Compound & Symmetry & Case & Method & Remark & Result & experiment \\
\hline
Hf4AuGaN2 & P-6m2 & Ge substituting for Ga, 1 in 4 & HSE06 & - & density of states within about 0.4 eV of the Fermi energy 0.253 states/eV per atom & - \\
CuHf$_{4}$P(101) slab & P4/mcc, no. 124 & film 4.0 angstroms in thickness & BEEF-vdW & - & density of states within about 0.2 eV of the Fermi energy 0.953 states/eV per atom & - \\
Ga$_{2}$TeSe & Pnma, no. 62 & nanosheet, 2-layer-thick film & PBEsol+D3 & - & hole effective mass (harmonic mean over directions) 1.570 m_e & - \\
InNi$_{5}$V & P4/mmm, no. 123 & neutral vanadium on the Ni site (10-fold site), supercell size: 28 atoms & r2SCAN & - & mean outward displacement of first-shell atoms from the defect site 0.045 Å; greatest distance moved by any host atom 0.184 Å & - \\
TiZnLa$_{2}$O$_{6}$(010) slab & P2$_{1}$/c, no. 14 & film 5.6 angstroms in thickness & r2SCAN+rVV10 & - & computed E$_{g}$ (direct) 3.780 eV & bulk TiZnLa2O6 (P21/c): band gap 3.9 eV (powder, diffuse reflectance) \\
Mo$_{3}$TiTe$_{8}$ & Pmm2, no. 25 & neutral point defect F$_{\mathrm{i}}$, supercell size: 24 atoms & HSE06 & - & density of states within about 0.4 eV of the Fermi energy 0.217 states/eV per atom & - \\
Au4Cu2Zn3 & - & (001) film, about 12 Å thick (on the ordered crystal's own axes), with Pd for the outermost Au & vdW-DF-cx & - & electron work function 4.51 eV & - \\
GaInMn$_{2}$La$_{6}$S$_{14}$ & P3, no. 143 & - & r2SCAN & not the ground state & longitudinal sound velocity v$_{l}$ (polycrystalline) 4.489 km/s; S-wave velocity of the polycrystalline material 2.480 km/s; Θ$_{D}$ (elastic) 286.8 K & - \\
PdPt5CoAl2 & Fmm2 & - & r2SCAN & - & crystallographic density D$_{x}$ 15.34 g cm⁻³; average distance from each atom to its closest neighbor 2.585 Å; unit-cell edge length a 3.950 Å; cell parameter along the b axis 11.85 Å; c 11.05 Å; average distance from Pd to its 12 nearest neighbors 2.757 Å & - \\
NiIrY$_{2}$(010) slab & Amm2, no. 38 & film 5.8 angstroms in thickness & r2SCAN & - & surface energy 1.60 J/m2 & - \\
Cs$_{2}$GeF$_{2}$Cl$_{4}$(100) slab & I4/mmm, no. 139 & film 14.0 angstroms in thickness & HSEsol+SOC & - & electron affinity (EA) 3.02 eV & - \\
LuPtAl & Pnma & neutral C interstitial, 24-atom cell & r2SCAN & - & density of states within about 0.4 eV of the Fermi energy 0.422 states/eV per atom & - \\
AgAu$_{8}$Pd$_{2}$(001) slab & C2/m, no. 12 & film 12.3 angstroms in thickness & r2SCAN & - & density of states within about 0.2 eV of the Fermi energy 0.312 states/eV per atom & - \\
Co$_{7}$B$_{3}$ & P6$_{3}$mc, no. 186 & point defect Fe$_{\mathrm{Co}}$ (site 1 of 3), on 1 of 28 sublattice sites & BEEF-vdW & doubtful: it includes the strain energy of another functional's geometry & substitution energy E$_{sub}$ -0.12 eV & - \\
IrMo$_{3}$ & Pm$\bar{3}$n, no. 223 & point defect Sn$_{\mathrm{Ir}}$, on 1 of 8 sublattice sites & SCAN+rVV10 & - & substitution energy E$_{sub}$ 1.00 eV & - \\
Ga$_{3}$InP$_{3}$Sb & P3m1, no. 156 & - & LDA & - & computed energy gap between occupied and unoccupied states 0.000 eV & - \\
Pt$_{7}$Pd$_{5}$Sc$_{2}$Mg$_{2}$ & I$\bar{4}$2m, no. 121 & - & r2SCAN & - & density of states within about 0.4 eV of the Fermi energy 0.767 states/eV per atom; MgScPd$_{6}$–MgScPt$_{6}$ mixing energy (P4/mmm endmembers as reference) -5.629 meV/atom & - \\
Sn$_{4}$AuPd$_{2}$(110) slab & C2/m, no. 12 & film 3.7 angstroms in thickness & vdW-DF-cx & - & density of states within about 0.2 eV of the Fermi energy 0.643 states/eV per atom & - \\
TiN3Cl3 & P-1 & I substituting for Cl (site 2 of 3), 1 in 12 & HSE06+D3(BJ) & - & substitution energy E$_{sub}$ 0.91 eV & - \\
CoPrGe$_{3}$(100) slab & I4mm, no. 107 & film 6.4 angstroms in thickness & PBEsol & - & surface energy 1.22 J/m2 & - \\
Al$_{2}$IrCoO$_{8}$ & Immm, no. 71 & - & LDA & - & net spin moment 0.04 μ_B/atom & - \\
AuCa$_{2}$O$_{2}$Br & R$\bar{3}$m, no. 166 & neutral point defect Au$_{\mathrm{Br}}$, 24 atoms per supercell, pure elements as reference & PET-OMat-S (machine-learned potential) & - & formation energy 3.07 eV & - \\
TiHfSi(001) slab & P4/nmm, no. 129 & film 14.5 angstroms in thickness & r2SCAN & - & electron work function 3.34 eV & - \\
CaRhIn4 & Pmma & Pb substituting for In (next to 2 Ca, 8 In and 2 Rh), 1 in 16 & HSE06 & - & density of states within about 0.4 eV of the Fermi energy 0.202 states/eV per atom & - \\
MgSnGe2O6 & C2/c & (001) surface, 8.0 Å film & HISS & - & computed E$_{g}$ (direct) 4.141 eV & - \\
Hf2Pt3Se5Te5 & P1 & - & rVV10 & - & density of states within about 0.4 eV of the Fermi energy 0.340 states/eV per atom & - \\
Zn$_{2}$HgMg$_{3}$Te$_{6}$ & P3m1, no. 156 & point defect Ag$_{\mathrm{Hg}}$, on 1 of 4 sublattice sites & r2SCANh & - & computed energy gap between occupied and unoccupied states 0.000 eV & - \\
GaAgCs$_{2}$Cl$_{6}$(110) slab & Fm$\bar{3}$m, no. 225 & film 7.2 angstroms in thickness & LDA & doubtful: it includes the strain energy of another functional's geometry & surface energy 0.27 J/m2 & - \\
Cs4Ba2Cl4IBr3 & Amm2 & - & PBEsol & doubtful & hole effective mass (harmonic mean over directions) 2.471 m_e & - \\
GeSi$_{9}$C$_{2}$ & Pmm2, no. 25 & - & HSE06 & - & density of states within about 0.4 eV of the Fermi energy 0.023 states/eV per atom & - \\
Pb3TeO4I2 & C2 & neutral O vacancy, 30-atom cell, from the pure elements & SevenNet-0 (machine-learned potential) & - & formation energy 2.93 eV & - \\
Nb$_{2}$BaO$_{6}$(100) slab & Pbam, no. 55 & film 12.1 angstroms in thickness & HSEsol & - & E$_{vac}$ − E$_{VBM}$ 6.86 eV & - \\